DFT results

Within LDA, CsHS (space group P4/nmm, #129) is found to have an attenuation length at a wavelength of 30.4 nm from time-dependent DFT of 130.4 nm, an attenuation length at a wavelength of 58.4 nm from time-dependent DFT of 13.6 nm, a TD-DFT reflectivity R at λ = 30.4 nm of 0.30 %, a TD-DFT reflectivity R at λ = 58.4 nm of 8.6 % and an attenuation length at λ = 30.4 nm normalized to its value at λ = 58.4 nm of 9.6.

LaYO2Se (space group I4mm, #107) was studied in r2SCAN, where its calculated density equals 5.87 g cm⁻³ and its cohesive energy equals 6.61 eV atom⁻¹.

matlockite-type BaClF was studied in r2SCAN (remark: without LO-TO splitting), where its top zone-centre optical mode equals 284 cm^-1.

K2HfTe3 (space group P6_3/mcm, #193) was studied in r2SCAN, where its clamped-ion dielectric permittivity ε(∞) equals 8.43.

SiB2N3 (space group Imm2, #44) was studied in r2SCAN, where its formation energy from the elements equals -1.17 eV atom⁻¹.

LiNiIn2 (space group Fm-3m, #225) was studied in r2SCAN, where its calculated density equals 7.64 g cm⁻³, its energy relative to competing phases equals 27 meV/atom, its cohesive energy equals 3.03 eV atom⁻¹ and its DOS at the Fermi level equals 0.25 per eV per atom.

Within r2SCAN+rVV10 with independent particles and r2SCAN+rVV10's gap, where absorption reaches 1 per μm, Cs2TiBr6 (space group Fm-3m, #225) (remark: by direct transitions alone, 0.22 eV above the indirect gap) is found to have a photon energy at which the absorption coefficient reaches 1 μm⁻¹ of 2.02 eV.

Within r2SCAN, from the optical spectrum, Na5Sn (space group F-43m, #216) is found to have a conduction-electron plasma energy of 3.89 eV.

Within r2SCAN, NiBe4Ge (space group F-43m) is found to have an average volume per atom of 9.3 Å^3/atom.

Within r2SCAN, Ba3Zn2As2O2 (space group R-3m, #166) is found to have a formation energy from the elements of -1.64 eV atom⁻¹.

Within HSE06, NiGeSe (space group Pca21) is found to have a theoretical band gap Eg of 0.00 eV.

Cs2NaScH6 (space group Fm-3m, #225) was studied in r2SCAN, where its pressure coefficient of the mean refractive index equals 26.08 10⁻³ per GPa, its stress-optical constant C_max equals 13.22 per TPa, its maximum acousto-optical figure of merit n⁶p²/(ρv³) for longitudinal sound waves equals 14.84 10⁻¹⁵ s³/kg and its Brillouin figure (n⁷p²/ρv)_max equals 262.3 10⁻⁹ m² s/kg.

CsRbNb2O6 (space group R3m, #160) was studied in r2SCAN, where its average volume per atom equals 14.5 Å^3/atom.

LiYb2Pt2 (space group Immm, #71) was studied in r2SCAN, where its formation energy from the elements equals -1.01 eV atom⁻¹.

Within r2SCAN, HfH (space group P4/nmm, #129) is found to have a net spin moment of 0.00 μB per atom.

Within PBEsol, fully quasi-harmonic, Ru2NbAl (space group Fm-3m) is found to have a mean linear thermal expansion coefficient at 300 K (full QHA, PBEsol) of 6.4 ppm/°C.

NaTlSb2S4 (space group C2, #5) was studied in r2SCAN+rVV10, where its calculated density equals 4.78 g cm⁻³, its energy relative to competing phases equals 41 meV/atom and its cohesive energy equals 3.25 eV atom⁻¹.

LaBiTa2O8 (space group P1, #1) was studied in r2SCAN+rVV10, where its theoretical band gap Eg equals 3.38 eV.

BaC6 (space group P6/mmm, #191) was studied in PBEsol, Reuss's bound at 300 K, where its PBEsol Reuss bulk modulus KR at 300 K equals 99.9 GPa.

Within PBEsol, SrPt2Ga (space group R-3m, #166) is found to have an average volume per atom of 21.6 Å^3/atom.

Within PBEsol, Sr2Pd2GeP (space group P-6m2, #187) (wavelength: 633, thickness: 10) is found to have a minimum plasma energy over polarizations of 0.59 eV, a photon-energy span of the optically clear window above the lowest-lying plasmon mode of 0.00 eV, a reflectivity at 633 nm of 62 %, a negative of the ratio of the real to the imaginary part of the permittivity at 633 nm of 0.62, a CIE L* of 80 and an a* of -1.

Within r2SCAN, Rb2Sr(TeO3)2 (space group P-3, #147) is found to have a net spin moment of 0.00 μB per atom.

ZrCu4Ag (space group F-43m, #216) was studied in r2SCAN, where its net spin moment equals 0.00 μB per atom.

Within isotropic Eliashberg theory in r2SCAN, LiIr2Si (space group Fm-3m, #225) is found to have a r2SCAN superconducting transition temperature from isotropic Eliashberg theory of 0.0 K.

Within r2SCAN, LiBeBO3 (space group Cc, #9) is found to have a net spin moment of 0.00 μB per atom.

Within optB86b-vdW, GeAs4Te7 (space group P-3m1, #164) is found to have a calculated density of 6.33 g cm⁻³ and an energy relative to competing phases of 1 meV/atom.

MgHgZn (space group P63/mmc) was studied in r2SCAN, where its average volume per atom equals 18.9 Å^3/atom.

Within r2SCAN, Li2ZrTeO6 (space group R3) is found to have an average volume per atom of 10.7 Å^3/atom. Measurements on it find a volume of 10.70 Å³/atom (diffraction).

Within r2SCAN, KLiZnS2 (space group I-4m2) is found to have a clamped-ion dielectric permittivity ε(∞) of 4.08, a minimum optical vibrational frequency of 80 cm^-1, an ω_max(Γ) with LO–TO splitting of 458 cm^-1 and a vibrational frequency of lithium moving in phase with its own copies of 402 cm^-1.

Within rev-vdW-DF2, Ge7Sb2Se10 (space group R-3m) is found to have a formation energy from the elements of -0.24 eV atom⁻¹.

GdOs4Sb12 (space group Im-3) was studied in r2SCAN (remark: the magnetic order is undecided), where its net spin moment equals 0.39 μB per atom.

B2 AgBr (compare: structure) was studied in RPBE, where its RPBE equilibrium volume equals 25.11 Å^3/atom and its E_form (GGA-RPBE) equals -0.127 eV atom⁻¹. Experiment gives AgBr (Fm-3m) a volume of 24.07 Å³/atom (diffraction). Experiment gives AgBr (NaCl type, Fm-3m) a formation enthalpy of -100 kJ/mol.